Computed values

When cristobalite-type BAsO4 (space group I-4) is calculated with PBE+D3 (remark: doubtful: it includes the strain energy of another functional's geometry), the formation energy per atom is -1.7 eV/atom. In experiments on Sb2Se3 (R-3m), a = 4.02 Å (film, 15 nm, RHEED). In experiments on Sb2Se3 (orthorhombic, Pnma), the density is 5.81 g/cm³. We ran PBE+D3(BJ) on rhombohedral Sb2Se3 (space group R-3m) and found that its calculated density is 6.105 g/cm^3, its mean nearest-neighbour distance is 2.833 angstrom, its lattice parameter a is 4.020 angstrom, its unit cell dimension c is 28.02 angstrom and its first-shell ⟨d⟩ at the Se site is 2.886 angstrom. When cubic titanium orthosilicate (space group F-43m, cubic) is calculated with r²SCAN, the calculated energy band gap is 4.5 eV. When orthorhombic hafnium tin oxide (HfSnO4) (space group Cmmm, orthorhombic) ((001) biaxial strain, ε = +2.4%) is calculated with GGA-PBE, the atomic volume is 13 Å^3/atom. We ran PBE+D3(BJ) on monoclinic hafnium zirconium sulfide (Hf2ZrS6) (space group C2/m, monoclinic) and found that its direction-averaged hole mass m_h (harmonic mean) is 0.650 mₑ. When tetragonal zinc copper tin oxide (ZnCu2SnO4) (space group P4mm, tetragonal) is calculated with vdW-DF-C09 (remark: doubtful), the average DOS within approximately ±0.2 eV of the Fermi level is 0.295 states/eV per atom. We ran vdW-DF-cx on NbTi3O8 (space group P2/m) (-1% biaxial strain in the (010) plane) and found that its E_strain is 2.698 meV/atom and its avg. in-plane stress (+ = tension) is -3.742 GPa. We ran GGA-PBEsol on monoclinic Ge3Si3N8 (space group Pm, monoclinic) (-1.5% uniaxial deformation along [010]) and found that its effective mass of electrons is 0.39 mₑ. When β-quartz silica (-0.75% uniaxial deformation along [0001]) is calculated with GGA-PBE, the E_strain is 0.256 meV/atom and the uniaxial stress (tension positive) is -0.733 GPa. When tetragonal lanthanum yttrium aluminum oxide (LaYAl2O6) (space group I-42m, tetragonal) ((001) biaxial strain, ε = -2%) is calculated with GGA-PBE, the lattice strain perpendicular to the (001) planes is 1.563 %. When tetragonal cesium superoxide (space group I4/mmm, tetragonal) is calculated with r²SCAN (remark: doubtful), the minimum first-shell distance around O is 1.328 angstrom and the first-shell O bond distance (max.) is 1.328 angstrom. We ran LDA on rhombohedral gallium arsenide (Ga4As3) (space group R-3m, rhombohedral) and found that its average DOS within approximately ±0.2 eV of the Fermi level is 0.423 states/eV per atom. When tetragonal lead strontium hafnium oxide (PbSrHf2O6) (space group P4/mmm, tetragonal) is calculated with GGA-PBEsol, the calculated density is 8.883 g/cm^3, the mean nearest-neighbour distance is 2.226 angstrom, the lattice parameter a is 4.119 angstrom, the unit cell dimension c is 8.241 angstrom and the Pb-site bond length averaged over the 12 nearest neighbours is 2.935 angstrom. We ran PBEsol+D3(BJ) on a sheet of cadmium zinc bromide (CdZnBr4) and found that its direction-averaged hole mass m_h (harmonic mean) is 0.811 mₑ and its average in-plane Young's modulus of the sheet is 33.11 N/m. When cubic titanium germanide (TiGe) (space group F-43m, cubic) is calculated with GGA-PBEsol (remark: doubtful: the cell is unstable against strain in DFT), the single-crystal elastic constant C11 is 53.79 GPa, the single-crystal elastic constant C12 is 71.96 GPa and the single-crystal elastic constant C44 is -19.09 GPa. In experiments on unstrained CaTiSiO5 (C2/c), the volume is 11.45 Å³/atom (diffraction). When titanite (calcium titanium silicate) (space group C2/c, monoclinic) ((100) biaxial strain, ε = +1.5%) is calculated with GGA-PBEsol, the atomic volume is 12 Å^3/atom.